{"compound": "trigonal Al3GaN4", "space_group": "#156", "system": "ε_biax = +1.5% in the (0001) plane", "method": "PW91", "calculated band-gap energy [eV]": 3.10, "experimental value": "Al0.75Ga0.25N (alloy, wurtzite, P63mc): band gap 5.25 eV (film, 300 K, deep-UV photoluminescence)"}
{"compound": "AgCl", "space_group": "F-43m", "system": "+3% uniaxial strain along [110]", "method": "HSE06@PBE", "calculated band-gap energy [eV]": 2.70, "experimental value": "unstrained AgCl (Fm-3m): band gap 3.25 eV"}
{"compound": "rhombohedral BiLiO3", "space_group": "#167", "system": "using the LiNbO3 cell parameters", "method": "LDA (VWN)", "calculated band-gap energy [eV]": 1.05, "experimental value": "unstrained BiLiO3 (Pccn): optical gap 1.7 eV (diffuse reflectance)"}
{"compound": "trigonal Nb4BCTe2", "space_group": "#164", "method": "r²SCAN", "calculated band-gap energy [eV]": 0.00}
{"compound": "GaN", "system": "sheet", "method": "GGA-PBE", "calculated band-gap energy [eV]": 2.17}
{"compound": "Sn2CGe", "space_group": "R3m", "method": "PBE+D3", "calculated band-gap energy [eV]": 0.00}
{"compound": "Co4HfZrSi4", "space_group": "Cmmm", "system": "at 2.5 GPa", "method": "LAK", "calculated band-gap energy [eV]": 0.00}
{"compound": "monoclinic Si3Ge5", "space_group": "#8", "system": "ε_biax = +1% in the (001) plane", "method": "LDA", "remark": "doubtful: the gap is so narrow that the bands may be crossed or inverted", "calculated band-gap energy [eV]": 0.13}